Within DFT (PBEsol), matlockite-type SrFBr (space group P4/nmm) (+1.8% shear strain between [001] and [110]) is found to have a mean distance to the nearest neighbour of 2.718 Å, a shortest distance from F to its first shell of neighbours of 2.488 Å and a longest distance from F to its first shell of neighbours of 2.502 Å.
zircon-type bismuth vanadium tetraoxide was studied in DFT (PBEsol), where its volume equals 14.3 Å³ per atom. Experimentally, it has a volume of 14.63 Å³/atom (diffraction).
Within DFT (PBE), the zirconium molybdenum oxide ZrMoO5 (space group Pm) ((010)-plane biaxial strain: +2%) (remark: doubtful) is found to have a mean electron effective mass of 0.68 electron masses.
Cu2ClF (space group P4/mmm) was studied in SevenNet-l3i5 (machine-learned potential) (remark: doubtful: it relaxed to a cell whose proportions differ from the given one's by over 8%), where its volume equals 15.3 Å³ per atom.
Within DFT (PBEsol), simple cubic elemental tin is found to have an elastic constant C44 of 2.26 GPa and a Poisson's ratio (Hill average) of 0.386. Measurements on Sn (tetragonal, I41/amd) find a Poisson's ratio of 0.33 (298 K).
Within PW91, diniobium pentoxide (space group Cmmm) (+1.6% uniaxial deformation along [100]) (remark: doubtful: it includes the strain energy of another functional's geometry) is found to have an energy relative to the unstrained cell of -2.595 meV/atom.
Within DFT-LDA, CaCd2 (space group Imma) (on the lattice of CaZn2) is found to have a density of states within about 0.2 eV of the Fermi level of 0.468 states/eV per atom.
TiO2 (space group Fd-3m) (+1.5% biaxial strain in the (001) plane) was studied in GFN1-xTB (tight binding), where its volume equals 21.4 Å³ per atom. Experiment gives unstrained TiO2 (P42/mnm) a volume of 10.40 Å³/atom (diffraction).